| Formula | Symmetry | System | expt. | Method | Remark | Result |
|---|---|---|---|---|---|---|
| BrLa3O4 | P4/mmm, #123 | - | - | DD-PBE0+SOC | - | computed Eg (direct) 4.802 eV |
| MgS6Sr5 | C2/m, #12 | ε_[010] = +1.2%, uniaxial | - | DD-r2SCANH | - | computed Eg (direct) 4.818 eV |
| GaAl2N3 | Cmc21 | on the lattice of InAl2N3 | GaAl2N3 (alloy, P63mc): band gap 4.87 eV (film, optical transmittance and reflectance) | HSE06 | - | computed Eg (direct) 3.903 eV |
| zinc-blende CdS | F-43m | -2% uniaxial strain along [110] | unstrained CdS (cubic, F-43m): band gap 2.48 eV | GLLB-SC | - | computed Eg (direct) 2.213 eV |
| sinoite (N2OSi2) | - | -0.8% isotropic strain within the (100) plane | - | HSE06 | - | computed Eg (direct) 6.689 eV |
| NbO4Sc | C2/c, #15 | same cell size and shape as LuNbO4 | unstrained NbO4Sc (monoclinic wolframite-type, P2/c): band gap 4.8 eV (powder, UV-vis diffuse reflectance) | RS-DDH | - | computed Eg (direct) 5.302 eV |
| Rb3SbTe3 | R3m, #160 | - | - | HSE06 | - | computed Eg (direct) 1.836 eV; harmonic average of the effective mass of holes over crystal directions 0.882 m0 |
| baddeleyite-type TiO2 | P21/c | - | TiO2 (anatase, I41/amd): smallest direct gap 3.5 eV | DD-r2SCANH | - | computed Eg (direct) 4.047 eV |
| ordered Ge0.5Si2.5N4 | F-43m, #216 | - | - | GFN1-xTB (tight binding) | - | computed Eg (direct) 3.727 eV |
| palmierite-type O8Sr3V2 | - | -3.6% isotropic strain within the (0001) plane | unstrained O8Sr3V2 (rhombohedral, R-3m): optical gap 3.85 eV (fundamental absorption boundary, optical absorption) | DD-RSH-CAM | - | computed Eg (direct) 7.385 eV |
| BrCd2ClF4Na2 | I4mm, #107 | - | - | HSE06 | - | computed Eg (direct) 4.348 eV |
| bixbyite In2O3 | Ia-3, #206 | biaxially strained by +2.4% in the (001) plane, cell otherwise fixed | unstrained In2O3 (cubic, Ia-3): band gap 2.8 eV (direct) | PBEsol | - | computed Eg (direct) 0.778 eV |
| C | Fd-3m, #227 | ε_[111] = -1.2%, uniaxial | unstrained C (Fd-3m): smallest direct gap 7.3 eV (ultraviolet reflectance with Kramers-Kronig analysis) | HSE06 | - | computed Eg (direct) 6.889 eV |
| C3Lu2N6 | R-3c, #167 | - | - | HSE06 | - | computed Eg (direct) 5.530 eV |
| GeHfP4Sn2 | Cm, #8 | - | - | HSE06 | - | computed Eg (direct) 1.253 eV |
| ordered In0.5Al0.5P | I-42d, #122 | +3% isotropic strain within the (001) plane | In0.5Al0.5P (zincblende random alloy, F-43m): smallest direct gap 2.6 eV (film, low-temperature optical absorption) | HSE06 | - | computed Eg (direct) 2.021 eV; strain energy 14.09 meV atom⁻¹; mean biaxial stress (tension positive) 3.198 GPa |
| Sc2YAl2N5 | R3m | +3% biaxial strain in the (0001) plane | - | HISS | - | computed Eg (direct) 3.063 eV; strain energy 31.07 meV atom⁻¹; mean biaxial stress (tension positive) 14.89 GPa |
| NaAlTe2 | R-3m | - | - | r2SCAN+D3(BJ) | - | computed Eg (direct) 1.196 eV |
| CGe4Si5 | I-4m2, #119 | [110], [001] shear strain component = +3.6% | - | LAK | doubtful: the gap is so narrow that the bands may be crossed or inverted | computed Eg (direct) 0.063 eV |
| CsCaAs | P4/nmm | - | - | DD-r2SCANH | - | computed Eg (direct) 2.912 eV |
| NaRhS2 | P-3m1, #164 | ε_[11-20] = +2%, uniaxial | - | PBEsol | - | computed Eg (direct) 0.987 eV |
| Mg2SSe3Zn2 | P3m1, #156 | ε_[11-20] = -2%, uniaxial | - | B1WC | - | computed Eg (direct) 2.515 eV |
| Ga2SSi | I-42d, #122 | ε_[100] = +2%, uniaxial | - | r2SCAN+D4 | - | computed Eg (direct) 1.868 eV |
| NbRbSe4Tl2 | I-42m, #121 | - | - | HSE06 | - | computed Eg (direct) 2.859 eV |